Simulation summary

r2SCAN meta-GGA gives the lanthanum copper oxide LaCuO2 [P4/mmm] an atomic volume of 13.4 Å³ per atom. In the lab, LaCuO2 (R-3m) shows a volume of 18.10 Å³/atom (diffraction).
r2SCAN+U predicts that the barium vanadium oxide BaV6O16 [P-1] has an atomic volume of 15.5 Å³ per atom.
r2SCAN meta-GGA predicts that the gallium hafnium oxide Ga2HfO3 [Pc] has an atomic volume of 13.6 Å³ per atom.
r2SCAN+U gives the titanium vanadium oxide TiV2O4 [Pnma] an atomic volume of 11.5 Å³ per atom.
r2SCAN+U predicts that the potassium titanium fluoride KTiF4 [Pnma] has an atomic volume of 15.5 Å³ per atom.
r2SCAN+rVV10 gives ordered PdSe0.5S0.5 [Cccm] an atomic volume of 18.5 Å³ per atom.
r2SCAN meta-GGA predicts that the niobium germanide NbGe6 [P21/c] has an atomic volume of 20.6 Å³ per atom.
r2SCAN meta-GGA predicts that Ba3ZrO5 [P-4n2] has an atomic volume of 18.1 Å³ per atom.